DFT results

We ran SCAN on rock-salt KCl (Fm-3m) and found that its longitudinal velocity of sound is 4.26 km s⁻¹, its transverse elastic wave velocity is 2.38 km s⁻¹ and its T$_{Debye}$ is 243 K. Experimentally, KCl (Fm-3m) has a longitudinal speed of sound of 3.929 km/s (rock salt, single crystal, 298 K, Hill average of single-crystal elastic constants, ultrasonic pulse), a transverse speed of sound of 2.18 km/s (sylvite) and a Debye temperature of 224 K (from elastic constants).

When trigonal LiCaAlF$_{6}$ (P$\bar{3}$1c, no. 163) is calculated with r2SCAN, the volume per atom is 12 Å³/atom. In experiments on it, the volume is 11.63 Å³/atom (diffraction).

We ran r2SCAN0 on orthorhombic Sm$_{4}$GaSbS$_{9}$ (Aea2, no. 41) (remark: 4f levels left out) and found that its calculated minimum direct band gap is 4.06 eV. Experiment gives Sm4GaSbS9 (Aea2) a band gap of 2.23 eV (orthorhombic).

We ran r2SCANh on cubic KTaO$_{3}$ (Pm$\bar{3}$m, no. 221) (remark: without LO-TO splitting) and found that its highest optical phonon frequency at Γ is 536 1/cm. In the lab, it shows a highest zone-centre phonon of 838 cm⁻¹ (cubic perovskite, 232 K, infrared reflectance).

When MgGa2S4 (C2/c) is calculated with PBE (remark: of the electrons alone, at long wavelengths), the index of refraction is 2.37 and the refractive index anisotropy (Δn) is 0.100.

When orthorhombic I is calculated with r2SCAN-L, the calculated band gap E$_{g}$ is 1.1 eV. Experimentally, I (Cmce) has a band gap of 1.3 eV.

When hambergite (Be$_{2}$(BO$_{3}$)(OH)) is calculated with revPBE, the electronic dielectric constant is 2.56.

We ran r2SCAN+U on MnWO4 (P2/c) and found that its ΔH$_{f}$ is -2.3 eV/atom. Experimentally, it has a formation enthalpy of -1305 kJ/mol (monoclinic, 298 K).

We ran SCAN on gamma-CuBr (F-43m) and found that its volume per atom is 22 Å³/atom. Experimentally, it has a volume of 23.09 Å³/atom (diffraction).

When monoclinic Na$_{2}$B$_{8}$O$_{13}$ (P2$_{1}$/c, no. 14) is calculated with PET-OMat (a learned potential that was trained on PBE), at its own relaxed structure and not DFT's, the ΔH$_{f}$ is -2.4 eV/atom. Experiment gives it a formation enthalpy of -1413.2 kcal/mol, or -2.6645 eV/atom (298 K).

When L12 TaRh$_{3}$ is calculated with PBE, the net spin moment is 0.0 Bohr magnetons per atom.

We ran revPBE+D3 on marcasite-type RuSb2 (Pnnm) and found that its unit-cell parameter a is 5.941 angstrom, its lattice constant b is 6.647 angstrom and its cell length c is 3.148 angstrom. Measurements on RuSb2 (Pnnm) find a = 5.951, b = 6.674, c = 3.179 Å (diffraction, on the paper's own axes).

We ran PBE0 on pyrophanite (MnTiO$_{3}$) and found that its maximum Gamma-point phonon wavenumber with the LO-TO correction is 771 1/cm.

When rocksalt SrSe (Fm$\bar{3}$m, no. 225) is calculated with OFR2, the volume per atom is 30 Å³/atom. When it is measured, the volume is 30.23 Å³/atom (diffraction).

When cubic Cu$_{3}$N is calculated with vdW-DF2, the volume per atom is 15 Å³/atom. Experiment gives Cu3N (Pm-3m) a volume of 13.87 Å³/atom (diffraction).

When tetragonal CsPb2Br5 (I4/mcm) is calculated with RPBE (remark: from a calculation that gave no moduli), the C11 is 8.4 GPa, the C12 is 8.3 GPa, the C13 is 2.2 GPa, the C33 is 10.0 GPa, the C44 is 2.9 GPa and the C66 is 7.7 GPa.

We ran HSEsol on FeB-type TiB and found that its volume per atom is 10 Å³/atom. In experiments on it, the volume is 10.67 Å³/atom (diffraction).

When mullite-type Bi$_{2}$Fe$_{4}$O$_{9}$ is calculated with r2SCAN+rVV10, the cohesion energy is 4.95 eV/atom.

We ran r2SCAN on MnBr2 (P-3m1) and found that its cell length c is 6.512 angstrom. Experiment gives it c = 6.271 Å (CdI2 type).

We ran BLYP on NaAl11O17 (P63/mmc) and found that its ΔH$_{f}$ is -3.1 eV/atom.

We ran AM05 on tetragonal CeB$_{4}$ (P4/mbm, no. 127) and found that its unit-cell parameter a is 7.123 angstrom and its cell length c is 4.037 angstrom. When it is measured, a = 7.202, c = 4.093 Å (tetragonal).

We ran vdW-DF3-opt2 on rocksalt BaSe and found that its C33 is 94.6 GPa, its C44 is 15.1 GPa and its C66 is 15.1 GPa.

We ran HSE06 on α-Sn (remark: the same as without the splitting, since it has no polar mode) and found that its maximum Gamma-point phonon wavenumber with the LO-TO correction is 194 1/cm. As measured, Sn (Fd-3m) has a zone-centre LO phonon of 6 THz (α, 90 K, inelastic neutron scattering).

When tetragonal Rh$_{2}$VSn (I4/mmm, no. 139) is calculated with RPBE (remark: in its own antiferromagnetic order), the net spin moment is 0.0 Bohr magnetons per atom.